At the r²SCAN+U level, CoCr(BO3)2 (P2/c, #13) shows a magnetic moment of 0.0 μB/atom.
At the r²SCAN+DMFT at 600 K, paramagnetic, with an assumed rate for phonons level, CoMoN2 (P6_3/mmc, #194) (double counting: following, bands: r2scan, kelvin: 600) (remark: with mostly assumed scattering) shows a ρ(T = 600 K) calculated within DMFT of 111 μΩ-cm and a DMFT Seebeck coefficient at 600 K of 0.0 μV K⁻¹.
According to r2SCAN, La3AlTiS7 (P63) has a formation enthalpy of -2.1 eV per atom.
At the r2SCAN level, PdGa2 (Fm-3m, #225) shows a ρph(300 K) along the best-conducting direction (r2SCAN) of 12.88 μΩ-cm, a resistivity ratio of the least conductive to the most conductive direction at the r2SCAN level of 1.00, a phonon-limited electrical resistivity at 77 K from the Ziman formula of 2.73 μΩ-cm, a temperature coefficient of resistivity (TCR) due to electron-phonon scattering at 300 K, calculated with r2SCAN of 0.344 % per K, a r2SCAN Drude scattering time τ at 300 K of 5.1 fs and an unscreened plasma frequency ωp from the r²SCAN functional of 8.66 eV.
According to HSE06, RbPrO2 (R-3m, #166) (remark: 4f levels left out) has a calculated smallest direct band-gap energy Eg,dir of 4.81 eV.
At the r2SCAN level, Na2CdSiO4 (Pc, #7) shows a calculated density of 3.79 g cm⁻³, a decomposition energy (negative if stable) of 6 meV/atom and a cohesion energy of 4.63 eV per atom.
At the r2SCAN level, Tl2Sb2O(PO4)2 (P21/c) shows a shear modulus of 13 GPa and a tensile modulus of 30 GPa.
According to r2SCAN, theta-dinickel silicide (P6_3/mmc, #194) has a current spin polarisation (positive for majority spin) of 0.00 %, a lowest intraband plasma frequency over all polarization directions of 4.58 eV, a maximum plasma frequency over all directions of 5.87 eV, a ρλ of 8.3 10⁻¹⁶ Ω m², a ρ × λ (best axis) of 7.5 10⁻¹⁶ Ω m² and a resistivity scaling figure of merit ρ0 × λ (worst axis) of 10.5 10⁻¹⁶ Ω m².
According to Boltzmann equation in PET-MAD, on a structure that the potential relaxed and DFT didn't, MgBeTeS (R3m, #160) (temperature: 300) has an off-diagonal share of the lattice thermal conductivity at 300 K in an MLIP-based BTE calculation of 0.25 %, a τ_4ph⁻¹/τ_tot⁻¹ for heat-carrying phonons at T = 300 K (machine-learned potential, Boltzmann equation) of 8.0 %, a MFP below which phonons contribute 50% of κ_lat at 300 K (ML potential, BTE) of 107.0 nm, a lattice thermal conductivity κa at 300 K (Boltzmann transport, ML potential) of 31.12 W/(m K), a κph,b (300 K, MLIP + BTE) of 31.12 W/(m K) and a lattice thermal conductivity along [001] at 300 K obtained by solving the BTE with MLIP force constants of 17.72 W/(m K).
At the PBEsol level, LiGaTiGeO6 (R3) shows a formation enthalpy of -2.3 eV per atom.
At the r2SCAN level, W4GeSi7 (P4mm) shows a shear modulus of 201 GPa and a tensile modulus of 467 GPa.
At the r²SCAN+rVV10 level, Li2PbTeO6 (R3, #146) shows a volume per atom of 11 Å³ per atom.
At the Boltzmann equation in PET-OMat, on a structure that the potential relaxed and DFT didn't level, Rb2Mn2O3 (P2_1/c, #14) (temperature: 300) shows an off-diagonal share of the lattice thermal conductivity at 300 K in an MLIP-based BTE calculation of 17.00 %, a τ_4ph⁻¹/τ_tot⁻¹ for heat-carrying phonons at T = 300 K (machine-learned potential, Boltzmann equation) of 22.0 %, a MFP below which phonons contribute 50% of κ_lat at 300 K (ML potential, BTE) of 11.3 nm, a lattice thermal conductivity κa at 300 K (Boltzmann transport, ML potential) of 1.74 W/(m K), a κph,b (300 K, MLIP + BTE) of 1.69 W/(m K) and a lattice thermal conductivity along [001] at 300 K obtained by solving the BTE with MLIP force constants of 1.42 W/(m K).
According to G₀W₀@r²SCAN, V4CrRu (Cmmm, #65) has an electron λ_inel (2 eV, G₀W₀) of 2.4 nm, an electron λ_inel (5 eV, G₀W₀) of 1.1 nm, an inelastic lifetime τ of 2 eV holes in the G0W0 approximation of 5.4 fs and an inelastic mean free path (IMFP) of 2 eV holes from G₀W₀ of 1.1 nm.
According to r2SCAN, the (111) face of bismuth tantalate (BiTaO4) (C2/c, #15) has a surface formation energy of 0.8 J/m^2.
According to HSE06, Be2BAsSe2 (Cmc2_1, #36) has a calculated band-gap energy of 2.6 eV.
According to r2SCAN, Ti4TaN5 (R3m, #160) has a shear modulus of 208 GPa and a tensile modulus of 509 GPa.
At the r²SCAN+rVV10 level, Cu3In (Fm-3m) shows a volume per atom of 14 Å³ per atom.
At the r2SCAN level, Y3ScO6 (R-3) shows a magnetic moment of 0.0 μB/atom.
At the HSE06 level, CuAu3Ga2Al2Te8 (P2/m, #10) shows a calculated smallest direct band-gap energy Eg,dir of 1.28 eV.
At the Boltzmann transport at a constant relaxation time (r²SCAN's bands fitted to HSE06's, with spin-orbit coupling) level, TiNb2SbTe6 (Fmm2, #42) (temperature: 600, bands: hse06, doping: 21) shows a CRTA Seebeck coefficient α at an n-type doping level of 10²¹ cm⁻³ and 600 K of -52 μV K⁻¹, a conductivity effective mass m*c at 600 K for an electron concentration of 10²¹ cm⁻³ of 1.25 m_0, a Nv*K* at 600 K for an electron density of 10²¹ cm⁻³ of 0.6, a power factor S²σ at optimal electron doping at 600 K for a relaxation time of 10 fs of 18.6 μW/(cm K²), a maximum n-type power factor along the best axis at 600 K (τ = 10 fs) of 20.0 μW/(cm K²) and an n-type PF_best/PF_worst at 600 K and the optimal doping for the best axis of 1.3.
At the r²SCAN+U level, Cs4NiO4 (I-4, #82) shows a calculated density of 4.93 g cm⁻³ and a decomposition energy (negative if stable) of 69 meV/atom.
At the r2SCAN level, GeSi8C9 (I-4m2, #119) shows a Debye sound velocity of 8.12 km/s, a maximum sound velocity over all directions of 12.55 km/s, a speed of the slowest acoustic mode in its slowest direction of 6.20 km/s, an acoustic impedance Z (polycrystal) of 41.7 MRayl and a minimum lattice thermal conductivity at 300 K (Cahill model) of 1.71 W/(m K).
According to r2SCAN, Mg2PtGa (F-43m, #216) has a smallest eigenvalue of the plasma frequency tensor of 6.91 eV, an intermediate-to-maximum principal plasma frequency ratio of 1, a solar absorptance of a flat surface of 37 %, a luminous transmittance in daylight (10 nm film) of 31 %, a quasi-static Q_LSPR (−ε1/ε2) at 633 nm of 0.00 and a spectral reflectance at 633 nm of 37 %.
According to r2SCAN, the (203) face of La2BiO2 (Ibam, #72) has a surface formation energy of 0.8 J/m^2.
At the r2SCAN level, the (101) face of Th3As4 (Pnma, #62) shows a surface formation energy of 1.0 J/m^2.
At the r2SCAN level, La2ZnSnO6 (P2_1/c, #14) shows a shear modulus of 61 GPa and a tensile modulus of 162 GPa.
At the r2SCAN level, the (111) face of HgP2 (Pna2_1, #33) (remark: may be polar) shows a surface formation energy of 0.5 J/m^2.
According to r²SCAN+rVV10, Li3SrTa4O12 (Im-3, #204) has a calculated density of 7.67 g cm⁻³, a decomposition energy (negative if stable) of 31 meV/atom, a cohesion energy of 6.75 eV per atom and a total DOS at the Fermi energy of 0.15 per eV per atom.
According to r²SCAN+rVV10, Sr5Al2Sb6 (Pbam) (temperature: 300) has a maximum directional lattice thermal conductivity at 300 K from the Boltzmann transport equation with r2SCAN of 2.54 W/(m K), an isotopically pure average lattice thermal conductivity at 300 K (r2SCAN, BTE) of 1.91 W/(m K), a four-phonon contribution to the total scattering rate of heat-carrying phonons at 300 K (BTE, r2SCAN) of 6.8 %, a phonon mean free path at 50% cumulative lattice thermal conductivity at 300 K (BTE, r2SCAN) of 20.6 nm, a lattice thermal conductivity along the a axis at 300 K from the Boltzmann transport equation with r2SCAN of 1.71 W/(m K) and a κL along b at 300 K (r2SCAN, phonon BTE) of 1.44 W/(m K). Measurements on Sr5Al2Sb6 (Pnma) find a thermal conductivity of 0.882 W/(m K) (polycrystal, 317 K, less the electrons' part).
According to HSE06, CdBeTeSe (R3m, #160) has a magnetic moment of 0.0 μB/atom.
According to r²SCAN+rVV10, Bi7Ga2O11 (Aem2, #39) has a calculated density of 8.82 g cm⁻³, a decomposition energy (negative if stable) of 75 meV/atom, a cohesion energy of 4.09 eV per atom and a total DOS at the Fermi energy of 0.09 per eV per atom.